Calculated properties

r2SCAN+rVV10 run on cubic perovskite CsHgF3 (space group Pm-3m) finished: net magnetic moment μ = 0.00 Bohr magnetons per atom
r2SCAN+U run on CsCrV2O7 (space group P2/c) (remark: the magnetic order is undecided) finished: net magnetic moment μ = 0.27 Bohr magnetons per atom
r2SCAN run on BaPd3Ag2 (space group Cmmm) finished: net magnetic moment μ = 0.00 Bohr magnetons per atom
HSE06 run on Nd2Pt2O7 (space group Fd-3m) (remark: 4f moments left out) finished: net magnetic moment μ = 0.00 Bohr magnetons per atom
r2SCAN run on Fe2Al3 (space group I4/mmm) finished: net magnetic moment μ = 0.00 Bohr magnetons per atom
r2SCAN+rVV10 run on Nb2S3 (space group P2_1/m) finished: net magnetic moment μ = 0.00 Bohr magnetons per atom
r2SCAN run on TmNiIn4 (space group Cmcm) (remark: 4f moments left out) finished: net magnetic moment μ = 0.00 Bohr magnetons per atom
r2SCAN+rVV10 run on KAs (space group P2_12_12_1) finished: net magnetic moment μ = 0.00 Bohr magnetons per atom
r2SCAN run on Mg2NiIrO6 (space group P21/c) finished: net magnetic moment μ = 0.10 Bohr magnetons per atom
r2SCAN run on K2MnSe2 (space group Ibam) finished: net magnetic moment μ = 0.00 Bohr magnetons per atom
r2SCAN run on Sc3Pt2In3 (space group Cmcm) finished: net magnetic moment μ = 0.00 Bohr magnetons per atom
r2SCANh run on In31AlO48 (space group R3) finished: net magnetic moment μ = 0.00 Bohr magnetons per atom
r2SCAN+rVV10 run on Bi2MoO6 (space group Cmce) finished: net magnetic moment μ = 0.00 Bohr magnetons per atom
HSE06 run on AgCu2PS4 (space group Pmn2_1) finished: net magnetic moment μ = 0.00 Bohr magnetons per atom
r2SCAN run on CaZr3N4 (space group Pm-3m) finished: net magnetic moment μ = 0.00 Bohr magnetons per atom
r2SCANh run on ordered AgGa0.125Al0.875O2 (space group P1) finished: net magnetic moment μ = 0.00 Bohr magnetons per atom
PBEsol run on RbRe3As2 (space group C2/m) finished: net magnetic moment μ = 0.00 Bohr magnetons per atom
r2SCAN run on NdCu4Ag (space group F-43m) (remark: 4f moments left out) finished: net magnetic moment μ = 0.00 Bohr magnetons per atom
r2SCAN run on Mn16NiRh15Si16 (space group Cm) finished: net magnetic moment μ = 1.27 Bohr magnetons per atom
r2SCAN run on Zr5BN4 (space group Cmcm) finished: net magnetic moment μ = 0.00 Bohr magnetons per atom
r2SCAN run on KPd2Sb (space group Pnma) finished: net magnetic moment μ = 0.00 Bohr magnetons per atom
r2SCAN run on UCoGe (space group Pnma) (remark: the magnetic order is undecided) finished: net magnetic moment μ = 0.38 Bohr magnetons per atom [measured: saturation moment per atom = 0.02333 μB (orthorhombic TiNiSi-type, 2 K, magnetization)]
HSE06 run on BaPbBi4Nb4O18 (space group Amm2) finished: net magnetic moment μ = 0.00 Bohr magnetons per atom
HSE06 run on ZrTiInN (space group P-3m1) finished: net magnetic moment μ = 0.04 Bohr magnetons per atom
r2SCAN+rVV10 run on RaCu (space group P6_3/mmc) finished: net magnetic moment μ = 0.00 Bohr magnetons per atom
r2SCAN run on Zr5Sb3Se (space group P6_3/mcm) finished: net magnetic moment μ = 0.00 Bohr magnetons per atom
r2SCAN+rVV10 run on CaSm16Zn7Sb32 (space group I-42m) (remark: 4f moments left out) finished: net magnetic moment μ = 0.00 Bohr magnetons per atom
r2SCAN run on Nb3Sb2Te5 (space group P42/mnm) finished: net magnetic moment μ = 0.00 Bohr magnetons per atom
HSE06 run on Ca2BeP2 (space group Cmc2_1) finished: net magnetic moment μ = 0.00 Bohr magnetons per atom
HSE06 run on ordered La2W0.125Mo0.875O6 (space group Cm) finished: net magnetic moment μ = 0.00 Bohr magnetons per atom
r2SCAN+U run on monoclinic ZrO2 finished: net magnetic moment μ = 0.00 Bohr magnetons per atom
r2SCAN+rVV10 run on Nb3Te4S2 (space group C2/m) finished: net magnetic moment μ = 0.00 Bohr magnetons per atom